{"formula": "Te2O2I7Br", "sg": "P1", "xc": "sX-LDA", "remark": "doubtful", "m_h* (harmonic average over directions) [m0]": 0.710}
{"formula": "Cu3 K1 P2 Rb2", "sg": "R-3m, No. 166", "xc": "r2SCAN+rVV10", "ΔH_f [eV atom⁻¹]": -0.36}
{"formula": "PbCd5Te6", "sg": "R3", "xc": "DFT-HSE06", "theoretical E_g [eV]": 1.14}
{"formula": "O4 Si1 Sr2", "sg": "P2₁/m, No. 11", "xc": "DFT-r2SCAN", "average volume per atom [Å3/atom]": 14.8}
{"formula": "Au1 Pt1 W1", "sg": "P4/nmm, No. 129", "xc": "DFT-PBEsol", "calculated density [g/cm^3]": 20.09, "mean distance to the closest neighbouring atom [Å]": 2.724, "lattice parameter a [Å]": 2.779, "lattice parameter c [Å]": 12.33, "Au-site bond length averaged over the 12 nearest neighbours [Å]": 2.876}
{"formula": "C2 I1 N1 O1", "sg": "P-1, No. 2", "xc": "r2SCAN+D3(BJ)", "average electron effective mass [m0]": 4.04}
{"formula": "Al1 Cd1 P1 Se1", "sg": "R3m, No. 160", "case": "in the unit cell of ZnAlPSe", "xc": "DFT-HSE06", "min. optical phonon freq. at Γ (imag. as negative) [1/cm]": 43.93}
{"formula": "Au4 Ga1 In3 O8", "sg": "P-3m1, No. 164", "xc": "PET-MAD-S 1.6 (machine-learned potential)", "average volume per atom [Å3/atom]": 14.1}
{"formula": "Co4 Fe1 Mn1", "sg": "P6/mmm, No. 191", "case": "+2.4% [0001] uniaxial strain", "xc": "DFT (LDA)", "remark": "doubtful", "density of states N(E) averaged over approximately E_F ± 0.2 eV [states/eV per atom]": 1.178, "near-E_F spin polarization [%]": -28.63, "maximum local spin moment [Bohr magnetons]": 2.555}
{"formula": "La1 N1 Si2 Ti2", "sg": "I4/mmm, No. 139", "xc": "DFT-PBEsol", "intraband plasma frequency ω_p (isotropic average) [eV]": 3.303, "intraband plasma frequency ω_p (E ∥ ab) [eV]": 3.115, "bare c-axis plasma frequency ω_p,c [eV]": 3.650, "direction-averaged ρλ [10⁻¹⁶ Ω m²]": 14.78, "ρ_0λ within the basal plane [10⁻¹⁶ Ω m²]": 15.96, "ρ × λ parallel to the c axis [10⁻¹⁶ Ω m²]": 12.88}
{"formula": "Al3 Ga1 N4", "sg": "R3m, No. 160", "case": "under an applied pressure of 8 GPa", "measured": "Al0.75Ga0.25N (alloy, wurtzite, P63mc): band gap 5.25 eV (film, 300 K, deep-UV photoluminescence)", "xc": "DFT-HSE06", "theoretical E_g [eV]": 4.18}
{"formula": "N2 O2 Pt1", "sg": "R-3m, No. 166", "case": "+1.5% equibiaxial strain in (0001)", "xc": "BEEF-vdW", "E(ε) − E(0) [meV per atom]": 3.987, "mean biaxial stress (tension positive) [GPa]": 3.010}
{"formula": "Au2 Be1", "sg": "I4/mmm, No. 139", "xc": "DFT-HSE06", "theoretical E_g [eV]": 0.00}
{"formula": "AgZnIn", "sg": "F-43m", "xc": "DFT-PBEsol", "average volume per atom [Å3/atom]": 20.6}
{"formula": "Hf1 Na2 O6 Te1", "sg": "R-3, No. 148", "xc": "CAM-B3LYP+SOC", "average volume per atom [Å3/atom]": 11.8}
{"formula": "γ-Nb₄N₃", "xc": "DFT-r2SCAN", "remark": "without LO-TO splitting", "highest Γ-point phonon frequency [1/cm]": 607}
{"formula": "Fe1 W3", "sg": "R-3m, No. 166", "xc": "DFT (LDA)", "remark": "doubtful: it includes the strain energy of another functional's geometry", "ΔH_f [eV atom⁻¹]": 0.17}
{"formula": "ScGaN2", "sg": "P2/m", "case": "+1.2% biaxial strain in the (100) plane", "xc": "PET-OMAD-S (machine-learned potential)", "min. optical phonon freq. at Γ (imag. as negative) [1/cm]": 93.93}
{"formula": "Cu1 O1", "sg": "P3₂21, No. 154", "xc": "r2SCAN+D4", "theoretical E_g [eV]": 0.00}
{"formula": "Se1 Te3 Ti1 V1", "sg": "P3m1, No. 156", "xc": "r2SCAN+rVV10", "magnetic moment per atom [μB/atom]": 0.17}
{"formula": "Mg2BeHgZn2Te3S3", "sg": "P1", "xc": "DFT-PBEsol", "remark": "doubtful", "static dielectric constant κ": 11.1}
{"formula": "KTlH2I4", "sg": "I422", "xc": "DFT-PBEsol", "remark": "doubtful", "m_h* (harmonic average over directions) [m0]": 0.804}
{"formula": "AlB2-type VB₂", "sg": "P6/mmm, No. 191", "xc": "DFT-PBEsol", "ρ × λ parallel to the c axis [10⁻¹⁶ Ω m²]": 6.279}
{"formula": "Ga3 In1 N3 Sb1", "sg": "P3m1, No. 156", "xc": "PET-MAD-S 1.6 (machine-learned potential)", "min. optical phonon freq. at Γ (imag. as negative) [1/cm]": 36.69}
{"formula": "In2Al5As4P3", "sg": "R3m", "case": "-0.5% biaxial strain in the (0001) plane", "xc": "DFT-r2SCAN", "lattice parameter a [Å]": 4.015, "lattice parameter c [Å]": 69.59, "calculated density [g/cm^3]": 3.881, "mean distance to the closest neighbouring atom [Å]": 2.443, "d_min(In–first shell) [Å]": 2.506, "d_max from In to its first coordination shell [Å]": 2.562}
{"formula": "Au1 Pd1 Sb1", "sg": "F-43m, No. 216", "xc": "DFT-HSE06", "average volume per atom [Å3/atom]": 21.2}
{"formula": "Ag1 Cs1 Mg1 Te2", "sg": "I-4m2, No. 119", "case": "-1.5% [100] uniaxial strain", "xc": "DFT-r2SCAN", "min. optical phonon freq. at Γ (imag. as negative) [1/cm]": 43.37, "relative permittivity ε_r (electronic contribution, averaged over directions)": 5.405, "directionally averaged long-wavelength refractive index": 2.325}
{"formula": "Li2BaHfO4", "sg": "I-42m", "xc": "MACE-MPA-0 (machine-learned potential)", "elastic stiffness coefficient c44 [GPa]": 19.75, "Poisson's ratio (Hill)": 0.309, "isotropic aggregate V_P [km/s]": 4.235, "shear sound speed (polycrystalline) [km/s]": 2.226, "elastic-constant Debye temperature T_D [K]": 303.8}
{"formula": "Ti1 Zn1", "sg": "P4/nmm, No. 129", "xc": "DFT-r2SCAN", "calculated density [g/cm^3]": 6.103, "mean distance to the closest neighbouring atom [Å]": 2.696, "lattice parameter a [Å]": 2.866, "lattice parameter c [Å]": 7.501, "Zn-site bond length averaged over the 12 nearest neighbours [Å]": 2.753}
{"formula": "Ir1 Nb1 Zn1", "sg": "P-6m2, No. 187", "xc": "DFT-HSE06", "ΔH_f [eV atom⁻¹]": -0.42}
{"formula": "Rh3 Si1 Zr2", "sg": "R-3m, No. 166", "xc": "PBEsol+SOC", "density of states N(E) averaged over approximately E_F ± 0.2 eV [states/eV per atom]": 0.663}
{"formula": "B1 Ga1 In1 P3", "sg": "Cm, No. 8", "xc": "PET-MAD-S 1.6 (machine-learned potential)", "ΔH_f [eV atom⁻¹]": -0.27}